ordered ZnSe0.9375S0.0625 in Cm by r²SCANh => theoretical electronic band gap 2.6 eV
TmCrO4 in I41/amd by r²SCAN (remark: 4f levels left out) => theoretical electronic band gap 0.0 eV
BaF2 in P63/mmc by HSE06 => theoretical electronic band gap 8.0 eV; vs expt.: BaF2 (Fm-3m): band gap 10.5 eV
MgSn2O5 in Cmcm by G0W0 with spin-orbit coupling => theoretical electronic band gap 4.4 eV
Lu8CoGe3O20 in P1 by HSE06 => theoretical electronic band gap 3.1 eV
Bi3InS6 in R3m by HSE06 with spin-orbit coupling => theoretical electronic band gap 0.8 eV
wurtzite InAs in P63mc by HSE06+D3 => theoretical electronic band gap 0.7 eV; vs expt.: InAs (wurtzite, P63mc): band gap 0.48 eV (nanostructure, 10 K, polarized photocurrent spectroscopy)
CuZn18W17N36 in P3m1 by r²SCAN => theoretical electronic band gap 0.0 eV
MgCdZn2S4 in I-42m by DD-RSH-CAM with spin-orbit coupling => theoretical electronic band gap 3.9 eV
corundum-type Mg4Nb2O9 by r²SCAN => theoretical electronic band gap 4.2 eV
ZnBe2Te3 in Imm2 by HSE06 => theoretical electronic band gap 2.6 eV
Ba2CdO3 in Immm by HSE06 => theoretical electronic band gap 1.8 eV
Mg3Cd2Te5 in R3m by DD-r²SCANH with spin-orbit coupling => theoretical electronic band gap 2.5 eV
HfNb2C2 in R-3m by r²SCAN => theoretical electronic band gap 0.0 eV
Ba3In2O6 in I4/mmm by an optimally tuned hybrid with spin-orbit coupling => theoretical electronic band gap 2.7 eV; vs expt.: band gap 2.8 eV (tetragonal, powder)
BiPt2O4 in P-1 by HSE06 => theoretical electronic band gap 0.0 eV
Al7RhW12O48 in P1 by HSE06 => theoretical electronic band gap 4.1 eV
Ba6Ca2Ru3TaO18 in P3m1 by r²SCAN => theoretical electronic band gap 1.2 eV
K2MgSnTe4 in I-42m by r²SCAN+rVV10 => theoretical electronic band gap 1.2 eV
Sc2GeTe4 in C2/m by r²SCAN+rVV10 => theoretical electronic band gap 1.0 eV
NaSrBr3 in R-3 by HSE06 => theoretical electronic band gap 5.6 eV
Cu2SnSeS2 in Cmc21 by r²SCAN => theoretical electronic band gap 0.0 eV
BaRh2Sn2 in I4/mmm by PBEsol => theoretical electronic band gap 0.0 eV
ThB4O8 in C2/c by HSE06 => theoretical electronic band gap 7.0 eV